WMo3Te2S6 (Pm) by LDA (remark: doubtful) => average electron effective mass 0.62 mₑ
K4ZnAsP (R3m) by PBE => mass density 2.147 g/cm3, ⟨d_NN⟩ 2.888 angstrom, cell length a 5.732 angstrom, c-axis lattice parameter 26.72 angstrom, ⟨d_NN⟩ for P 2.220 angstrom, ⟨d_NN⟩ for As 2.321 angstrom
Mo3TlSe3 (P63/m), In_Tl, 1/4 substitution by PBEsol => calculated HOMO-LUMO energy gap ΔE_HL 0.000 eV
TaWMoSi6 (Fmm2) by rSCAN (remark: doubtful: the average over energy may be far from the value at the Fermi level itself, and can even change the other way) => electronic density of states near the Fermi level (within about 0.4 eV) 0.244 states/eV per atom
Cd3Zn2S3Se2 (Cm), P_S (next to 1 Cd and 3 Zn), 1/9 substitution by MACE-MPA-0 (machine-learned potential) => substitution energy 1.3 eV
In2CTe (R3m) by PET-OMAD-S+D3(BJ) (machine-learned potential) => atomic volume 23 Å³/atom
NbMo (100) surface (Cmmm), 12.9-Å-thick slab by PBE => ⟨d_NN⟩ 2.719 angstrom, z_max − z_min of the slab's atomic positions 11.22 angstrom, smallest interatomic separation 2.640 angstrom
Ge7Si (R3m), As_Ge (site 3 of 7), 1/28 substitution by LDA (remark: doubtful: it includes the strain energy of another functional's geometry) => substitution energy 0.5 eV
GaAl2As3 (100) surface (Imm2), 8.0-Å-thick slab by HSE06 => calculated E_g (direct) 2.036 eV
KNaNb2O6 (R3) by PBE => formation energy from the elements -2.5 eV per atom
alpha-molybdenum trioxide, two-dimensional crystal, 1 monolayer by HSE06@PBE => VBM depth below vacuum 9.6 eV [lab value: MoO3 (Pnma): ionisation energy = 9.5 eV]
MnNiP2S6 (C2) by rev-vdW-DF2 => formation energy from the elements -0.4 eV per atom
ZrNbN2 (P3m1), neutral Nb-on-Zr antisite, 36-atom cell by PBEsol => electronic density of states near the Fermi level (within about 0.4 eV) 0.361 states/eV per atom
α-Ga2O3 (R-3c), neutral O vacancy, 40-atom cell, Ga-rich by PET-OMat-S (machine-learned potential) => ΔE_f 1.6 eV
Ga2Al2AsP3 (Fmm2) by GFN1-xTB (tight binding) => Hill-averaged shear modulus G_H 35.02 GPa, Young's modulus (Voigt–Reuss–Hill average) 88.33 GPa, formation energy referenced to the P-4m2 phases of GaAlAs2 and GaAlP2 -20.66 meV atom⁻¹, polycrystalline Poisson's ratio ν (Hill average) 0.261, empirical-model Hv 5.288 GPa, polycrystalline longitudinal elastic wave velocity v_l 5.639 km s⁻¹
BaSrTiO4 (100) surface (I4mm), 9.8-Å-thick slab by HSE06 => calculated E_g (direct) 3.486 eV
NbW3Se3STe4 (Pm) by optB88-vdW => formation energy from the elements -0.4 eV per atom
AlIn2GaO6 (R3) by PBE => ⟨ε_∞⟩ 4.497, orientationally averaged refractive index in the long-wavelength limit 2.121
LaTeCl (Pnma), V_Cl (q = 0), 24-site supercell by PBEsol => average outward movement of the atoms coordinating the defect site -0.027 angstrom, maximum host-atom displacement 0.193 angstrom
Ge5Si (Imm2) by LDA => atomic volume 21 Å³/atom
zinc metavanadate (C2), H_i (q = 0), 36-atom host supercell, chemical potentials taken from the elemental phases by r2SCAN (remark: doubtful: it includes the strain energy of another functional's geometry) => ΔE_f -0.4 eV
Cd3SeTe2 (11-20) surface (P3m1), 4.6-Å-thick slab by revPBE+D3 => electron affinity 3.2 eV
lithium orthosilicate (P-1) by HSE03 => calculated widest gap in the density of states around E_F 6.278 eV, calculated HOMO-LUMO energy gap ΔE_HL 6.278 eV
L21 LuCu2In (110) surface, 4.6-Å-thick slab by PET-MAD-S 1.6 (machine-learned potential) => surface energy γ 1.4 J/m²
Sn3Si5 (P-43m), Sn_Si (q = 0) (next to 1 Si and 3 Sn), 32-site supercell by HSE06@PBE => calculated widest gap in the density of states around E_F 0.854 eV, calculated HOMO-LUMO energy gap ΔE_HL 0.854 eV
NbTi3Si4 (Pmmm), V_Si (q = 0) (site 2 of 2), 32-site supercell by PBEsol => electronic density of states near the Fermi level (within about 0.4 eV) 0.637 states/eV per atom
HfSSe (P3m1), two-dimensional crystal, 4 ML by r2SCAN => calculated band-gap energy 0.9 eV
LiSr3AsO6 (R-3c) by PBEsol => atomic volume 13 Å³/atom
barium zirconate (I4/mcm) by SevenNet-l3i5+D3(BJ) (machine-learned potential) => Hill-averaged shear modulus G_H 67.77 GPa, Young's modulus (Voigt–Reuss–Hill average) 176.3 GPa, elastic constant C11 248.6 GPa, elastic constant C12 89.32 GPa, elastic constant C13 88.50 GPa, elastic constant C33 301.8 GPa [lab value: BaZrO3 (Pm-3m): shear modulus = 103 GPa, Young's modulus = 240.5 GPa (polycrystal, 96% dense, 298 K)]
CdTeMoO6 (P-421m), two-dimensional crystal, 1 monolayer by rev-vdW-DF2 => electron affinity 5.0 eV
bcc tungsten (110) surface, 4.5-Å-thick slab by r2SCAN (remark: doubtful: it includes the strain energy of another functional's geometry) => surface energy γ 3.3 J/m² [lab value: W (Im-3m): mean surface energy = 2.9 J/m²]
NaLiSn4As4 (P2/m) by PET-MAD-S 1.6 (machine-learned potential) => Hill-averaged shear modulus G_H 18.94 GPa, Young's modulus (Voigt–Reuss–Hill average) 48.62 GPa, frequency of the highest optical mode at Γ in the computed cell 208.1 cm⁻¹, formation energy referenced to the R-3m phases of NaSn2As2 and LiSn2As2 4.254 meV atom⁻¹, polycrystalline Poisson's ratio ν (Hill average) 0.284, polycrystalline longitudinal elastic wave velocity v_l 3.403 km s⁻¹